Computed values

At the DFT (PBE) level, Sr2MgReO6 [Fm-3m] shows a cell volume per atom of 12.6 A^3/atom. Experimentally, Sr2MgReO6 (I4/mmm) has a volume of 12.30 Å³/atom (diffraction).
At the DFT (PBE) level, KScHf₂O₆ [P4/mmm, no. 123] shows a cell volume per atom of 13.5 A^3/atom.
According to MACE-MPA-0 (machine-learned potential), TiO₂ [P4₁2₁2, no. 92] (at 4.5 GPa) has a cell volume per atom of 15.5 A^3/atom. As measured, TiO2 (P42/mnm) at ambient pressure has a volume of 10.39 Å³/atom (300 K, diffraction).
According to PW91, Ag₂InVO₅ [P4mm, no. 99] has a cell volume per atom of 13.8 A^3/atom.